Calculated properties

Ge2Si (space group I-4m2); DFT-PBE; a: 4.005 Å; unit-cell edge length c: 16.96 Å
H2CdO2, ultrathin sheet; DFT (LDA); a: 3.465 Å; thickness d from the bottommost to the topmost atom: 4.116 Å
tetragonal MoGeSi (space group #107); DFT-PBEsol; a: 3.242 Å; unit-cell edge length c: 8.000 Å; mass density: 7.767 g/cc; average nearest-neighbour interatomic distance: 2.614 Å; shortest interatomic distance: 2.612 Å
orthorhombic hafnium zirconium titanium oxide (Hf2ZrTiO8) (space group #25), oxygen-site nitrogen (site 2 of 6), site fraction 1/16; DFT-PBE; a: 3.970 Å; lattice parameter b: 6.418 Å; unit-cell edge length c: 9.508 Å; mean dopant-site bond length (CN = 2): 1.969 Å; per-atom volume change ΔV/V0: 0.664 %
C15 Zn2Mg; DFT-PBE; a: 7.375 Å
SrZnPF (space group P4/nmm); DFT-PBEsol; a: 3.986 Å; unit-cell edge length c: 8.913 Å [experimental value: a = 4.032, c = 9.011 Å (diffraction)]
trigonal hafnium niobium tungsten nitride (Hf2Nb3WN6) (space group #156), niobium-site tantalum (site 1 of 3), 8.33% Ta doping; DFT-PBE; a: 3.010 Å; unit-cell edge length c: 16.77 Å; mean dopant-site bond length (CN = 6): 2.193 Å; per-atom volume change ΔV/V0: 0.004 %
trigonal AlGaAsSb (space group #156); DFT-PBE; a: 4.220 Å; unit-cell edge length c: 13.88 Å; mass density: 4.552 g/cc; average nearest-neighbour interatomic distance: 2.554 Å; shortest interatomic distance: 2.495 Å
monoclinic AuCuAl2 intermetallic (space group #11), gold-site cadmium, site fraction 1/8; DFT-PBEsol; a: 6.256 Å; lattice parameter b: 3.119 Å; unit-cell edge length c: 6.352 Å; mean dopant-site bond length (CN = 11): 2.832 Å; per-atom volume change ΔV/V0: 0.626 %
orthorhombic Al3In2P4As (space group #44), phosphorus-site silicon (next to 2 Al and 2 In), 25% Si doping; DFT-PBEsol; a: 3.915 Å; lattice parameter b: 20.39 Å; unit-cell edge length c: 5.806 Å; mean dopant-site bond length (CN = 4): 2.560 Å; per-atom volume change ΔV/V0: 1.992 %
monoclinic PtZrSe3Te (space group #8); PBE+D3(BJ); a: 13.85 Å; lattice parameter b: 3.709 Å; unit-cell edge length c: 6.239 Å; mass density: 7.478 g/cc; average nearest-neighbour interatomic distance: 2.586 Å; β angle of the conventional unit cell: 115.6 °
orthorhombic NbTaAsP (space group #44), phosphorus-site silicon, 11.1% Si doping; DFT-PBEsol; a: 3.374 Å; lattice parameter b: 3.388 Å; unit-cell edge length c: 11.45 Å; mean dopant-site bond length (CN = 6): 2.571 Å; per-atom volume change ΔV/V0: 0.328 %
Zr2S2SeTe, sheet; DFT-PBE; a: 3.781 Å; lattice parameter b: 6.558 Å; thickness d from the bottommost to the topmost atom: 3.295 Å
triclinic In4P2AsSb (space group #1); DFT-PBEsol; a: 4.292 Å; lattice parameter b: 7.458 Å; unit-cell edge length c: 7.477 Å
C15b AuBe5, beryllium-site silicon (6-fold site), 2.5% Si doping; DFT-PBE; a: 6.150 Å; mean dopant-site bond length (CN = 6): 2.229 Å; per-atom volume change ΔV/V0: 1.834 %
CdZn4Te5 (space group I-4m2); DFT-PBE; a: 4.428 Å; unit-cell edge length c: 31.37 Å; mass density: 5.463 g/cc; average nearest-neighbour interatomic distance: 2.698 Å; shortest interatomic distance: 2.679 Å